Computed values

GGA-PBEsol predicts that BaCaMn2Bi4 (space group P4mm) (+2% biaxial strain in the (100) plane) (remark: not the ground state) has a lattice constant c of 11.22 Å, a density of 8.014 g/cm³, a mean distance to the nearest neighbour of 3.064 Å, a shortest distance from Ca to its first shell of neighbours of 3.377 Å, a longest distance from Ca to its first shell of neighbours of 3.533 Å and a strain normal to the (100) plane of -1.577 %. GGA-PBE predicts that Pt$_3$Au$_2$CuSn$_6$ (space group P$\bar{3}$m1) (remark: doubtful) has a lattice constant c of 16.64 Å. r²SCAN+rVV10 predicts that ordered GeSe$_{0.75}$Te$_{0.25}$ (space group Pm) (-3% biaxial strain in the (001) plane) (remark: doubtful: two programs disagree under rev-vdW-DF2) has a lattice constant c of 11.30 Å, a longest distance from Ge to its first shell of neighbours of 2.790 Å and a strain normal to the (001) plane of 1.389 %. GGA-PBEsol gives rutile MgF2 (space group P42/mnm) (-3% uniaxial strain along [100]) a lattice constant c of 3.066 Å, a density of 3.193 g/cm³, a mean distance to the nearest neighbour of 1.975 Å, a shortest distance from Mg to its first shell of neighbours of 1.975 Å, a longest distance from Mg to its first shell of neighbours of 1.997 Å and a mean transverse strain of 1.093 %. When unstrained MgF2 (sellaite, P42/mnm) is measured, the density is 3.15 g/cm³ (given as specific gravity). When unstrained MgF2 (tetragonal, P42/mnm) is measured, a = 4.623, c = 3.052 Å (298 K). r²SCAN predicts that β-tridymite silicon dioxide (-0.8% biaxial strain in the (10-10) plane) has a lattice constant c of 8.473 Å, a density of 1.984 g/cm³, a mean distance to the nearest neighbour of 1.597 Å, a shortest distance from O to its first shell of neighbours of 1.595 Å, a longest distance from O to its first shell of neighbours of 1.602 Å and a strain normal to the (10-10) plane of 0.770 %. In the lab, unstrained SiO2 (high tridymite, P63/mmc) shows a density of 2.2 g/cm³ (given as specific gravity). In the lab, unstrained SiO2 (α-tridymite, P63/mmc) shows a = 5.01, c = 8.18 Å (hexagonal cell). GGA-PBE predicts that ordered Sn$_{0.75}$Si$_{0.25}$O$_2$ (space group R$\bar{3}$) (-1.5% biaxial strain in the (10-10) plane) has a lattice constant c of 8.782 Å, a density of 6.924 g/cm³, a mean distance to the nearest neighbour of 1.912 Å, a shortest distance from Si to its first shell of neighbours of 1.821 Å, a longest distance from Si to its first shell of neighbours of 1.858 Å and a strain normal to the (10-10) plane of 1.061 %. GGA-PBE gives ordered AlP$_{0.5}$Sb$_{0.5}$ (space group P$\bar{4}$m2) (-2.4% uniaxial strain along [100]) a lattice constant c of 5.935 Å, a density of 3.457 g/cm³, a mean distance to the nearest neighbour of 2.478 Å, a shortest distance from Al to its first shell of neighbours of 2.424 Å, a longest distance from Al to its first shell of neighbours of 2.633 Å and a mean transverse strain of 0.580 %. GGA-PBE predicts that CaTiO$_2$Se (space group Amm2) (at 10 GPa) (remark: doubtful) has a lattice constant c of 5.538 Å. GGA-PBEsol gives MgCuO2 (space group P3m1) (remark: doubtful) a lattice constant c of 10.16 Å. GGA-PBEsol gives rutile hafnium dioxide (space group P4$_2$/mnm) (+3.6% uniaxial strain along [100]) a lattice constant c of 3.185 Å, a density of 9.374 g/cm³, a mean distance to the nearest neighbour of 2.079 Å, a shortest distance from Hf to its first shell of neighbours of 2.079 Å, a longest distance from Hf to its first shell of neighbours of 2.090 Å and a mean transverse strain of -1.378 %. In experiments on unstrained HfO2 (tetragonal, P42/nmc), the density is 10 g/cm³ (high-temperature form). GGA-PBEsol gives mercury oxide (HgO) (space group P6$_3$mc) (remark: doubtful) a lattice constant c of 5.533 Å. GGA-PBE gives Mn$_3$Co$_2$O$_5$ (space group R$\bar{3}$m) (-2.25% biaxial strain in the (11-20) plane) a lattice constant c of 35.31 Å, a density of 6.019 g/cm³, a mean distance to the nearest neighbour of 2.100 Å, a shortest distance from Mn to its first shell of neighbours of 2.080 Å, a longest distance from Mn to its first shell of neighbours of 2.266 Å and a strain normal to the (11-20) plane of 3.388 %. PBE+D3(BJ) gives gold monoiodide (AuI) (space group P4$_2$/ncm) (remark: doubtful) a lattice constant c of 13.78 Å and a mean distance to the nearest neighbour of 2.637 Å. Experimentally, it has a = 4.355, c = 13.709 Å (295 K, synchrotron powder XRD). GGA-PBEsol predicts that Pb3Sn2S2Se3 (space group R3m) (+3% biaxial strain in the (001) plane) has a lattice constant c of 50.02 Å, a density of 7.083 g/cm³, a mean distance to the nearest neighbour of 2.871 Å, a shortest distance from S to its first shell of neighbours of 2.716 Å, a longest distance from S to its first shell of neighbours of 3.167 Å and a strain normal to the (001) plane of -3.025 %. GGA-PBE predicts that Sc$_3$Ta$_3$Cd$_2$ (space group P$\bar{4}$m2) (-1% biaxial strain in the (100) plane) has a lattice constant c of 8.411 Å, a density of 9.365 g/cm³, a mean distance to the nearest neighbour of 2.965 Å, a shortest distance from Ta to its first shell of neighbours of 2.912 Å, a longest distance from Ta to its first shell of neighbours of 3.155 Å and a strain normal to the (100) plane of 1.053 %. PBE+D3(BJ) predicts that Bi2Sb2Se3Te3 (space group R3m) (-1% biaxial strain in the (0001) plane) has a lattice constant c of 58.93 Å, a density of 7.213 g/cm³, a mean distance to the nearest neighbour of 2.973 Å, a shortest distance from Sb to its first shell of neighbours of 2.971 Å, a longest distance from Sb to its first shell of neighbours of 3.007 Å and a strain normal to the (0001) plane of 1.058 %. PBE+D3(BJ) gives Bi$_3$InS$_3$Se$_3$ (space group R3m) (-2% biaxial strain in the (001) plane) a lattice constant c of 56.53 Å, a density of 6.996 g/cm³, a mean distance to the nearest neighbour of 2.770 Å, a shortest distance from Bi to its first shell of neighbours of 2.717 Å, a longest distance from Bi to its first shell of neighbours of 3.050 Å and a strain normal to the (001) plane of 2.152 %. GGA-PBEsol predicts that Ba$_6$AgIn (space group P$\bar{6}$m2) (at 0.5 GPa) (remark: doubtful) has a lattice constant c of 5.910 Å, a mean distance to the nearest neighbour of 3.648 Å and a shortest distance from In to its first shell of neighbours of 3.640 Å. GGA-PBE gives Cu2InGaO4 (space group P-3m1) (+0.8% biaxial strain in the (10-10) plane) a lattice constant c of 11.74 Å, a density of 6.044 g/cm³, a mean distance to the nearest neighbour of 1.929 Å, a shortest distance from O to its first shell of neighbours of 1.867 Å, a longest distance from O to its first shell of neighbours of 2.091 Å and a strain normal to the (10-10) plane of -0.798 %. GGA-PBE gives Na$_3$AsP$_2$H$_{18}$ (space group P$\bar{3}$m1) (-0.75% biaxial strain in the (10-10) plane) a lattice constant c of 6.043 Å, a density of 1.684 g/cm³, a mean distance to the nearest neighbour of 1.657 Å, a shortest distance from As to its first shell of neighbours of 1.634 Å and a longest distance from As to its first shell of neighbours of 1.634 Å. GGA-PBEsol predicts that ordered Cd$_{0.5}$Zn$_{0.5}$SnO$_3$ (space group R3) (-1.5% biaxial strain in the (10-10) plane) has a lattice constant c of 14.19 Å, a density of 7.074 g/cm³, a mean distance to the nearest neighbour of 2.052 Å, a shortest distance from Cd to its first shell of neighbours of 2.178 Å, a longest distance from Cd to its first shell of neighbours of 2.507 Å and a strain normal to the (10-10) plane of 1.409 %. GGA-PBE gives Zn$_2$HfSnO$_6$ (space group R3) (-1.6% biaxial strain in the (10-10) plane) a lattice constant c of 14.18 Å, a density of 7.482 g/cm³, a mean distance to the nearest neighbour of 2.003 Å, a shortest distance from Hf to its first shell of neighbours of 2.045 Å, a longest distance from Hf to its first shell of neighbours of 2.154 Å and a strain normal to the (10-10) plane of 1.242 %. GGA-PBE gives VReIr$_6$ (space group P$\bar{6}$m2) (-1.5% biaxial strain in the (10-10) plane) a lattice constant c of 4.311 Å, a density of 20.59 g/cm³, a mean distance to the nearest neighbour of 2.667 Å, a shortest distance from V to its first shell of neighbours of 2.665 Å, a longest distance from V to its first shell of neighbours of 2.762 Å and a strain normal to the (10-10) plane of 1.030 %. GGA-PBE predicts that Ge3Sn (space group P-4m2) (+2% biaxial strain in the (100) plane) has a lattice constant c of 6.123 Å, a density of 5.047 g/cm³, a mean distance to the nearest neighbour of 2.586 Å, a shortest distance from Ge to its first shell of neighbours of 2.547 Å, a longest distance from Ge to its first shell of neighbours of 2.691 Å and a strain normal to the (100) plane of -0.970 %. GGA-PBEsol predicts that ReMoO6 (space group P4212) (-1% biaxial strain in the (100) plane) has a lattice constant c of 7.527 Å, a density of 5.921 g/cm³, a mean distance to the nearest neighbour of 1.868 Å, a shortest distance from Re to its first shell of neighbours of 1.834 Å, a longest distance from Re to its first shell of neighbours of 1.885 Å and a strain normal to the (100) plane of 0.455 %. GGA-PBE predicts that InSc2AlN4 (space group P-4m2) (-1.5% uniaxial strain along [100]) has a lattice constant c of 9.615 Å, a density of 4.315 g/cm³, a mean distance to the nearest neighbour of 2.052 Å, a shortest distance from Al to its first shell of neighbours of 1.957 Å, a longest distance from Al to its first shell of neighbours of 1.971 Å and a mean transverse strain of 0.525 %. GGA-PBE predicts that Ge3Si3N8 (space group P-6) (+1.6% biaxial strain in the (11-20) plane) has a lattice constant c of 3.074 Å, a density of 4.109 g/cm³, a mean distance to the nearest neighbour of 1.791 Å, a shortest distance from Ge to its first shell of neighbours of 1.857 Å, a longest distance from Ge to its first shell of neighbours of 1.891 Å and a strain normal to the (11-20) plane of -1.251 %. GGA-PBE predicts that Ti (space group P6/mmm) (+2% biaxial strain in the (10-10) plane) has a lattice constant c of 2.888 Å, a density of 4.515 g/cm³, a mean distance to the nearest neighbour of 2.698 Å, a shortest distance from Ti to its first shell of neighbours of 2.603 Å, a longest distance from Ti to its first shell of neighbours of 3.039 Å and a strain normal to the (10-10) plane of -1.310 %. As measured, unstrained Ti (P63/mmc) has a density of 4.5 g/cm³ (298 K). As measured, unstrained Ti (ω, hP2, P6/mmm) has a = 4.625, c = 2.813 Å (metastable, decompressed). GGA-PBEsol gives CuFe (space group P$\bar{6}$m2) (-1% biaxial strain in the (10-10) plane) a lattice constant c of 4.188 Å, a density of 8.911 g/cm³, a mean distance to the nearest neighbour of 2.448 Å, a shortest distance from Cu to its first shell of neighbours of 2.448 Å, a longest distance from Cu to its first shell of neighbours of 2.539 Å and a strain normal to the (10-10) plane of 1.310 %. GGA-PBE gives Ti3W3Al2C4 (space group P-3m1) (-1.5% biaxial strain in the (10-10) plane) a lattice constant c of 18.46 Å, a density of 9.090 g/cm³, a mean distance to the nearest neighbour of 2.214 Å, a shortest distance from Al to its first shell of neighbours of 2.759 Å, a longest distance from Al to its first shell of neighbours of 3.037 Å and a strain normal to the (10-10) plane of 0.945 %. GGA-PBE gives SnSi2O6 (space group C222) (at 4 GPa) (remark: doubtful) a lattice constant c of 5.872 Å and a mean distance from the Sn site to its 4 nearest neighbours of 1.929 Å. GGA-PBEsol gives HfTa$_3$NbC$_5$ (space group I4mm) (+0.75% biaxial strain in the (100) plane) a lattice constant c of 22.52 Å, a density of 12.84 g/cm³, a mean distance to the nearest neighbour of 2.231 Å, a shortest distance from Ta to its first shell of neighbours of 2.216 Å, a longest distance from Ta to its first shell of neighbours of 2.248 Å and a strain normal to the (100) plane of -0.442 %.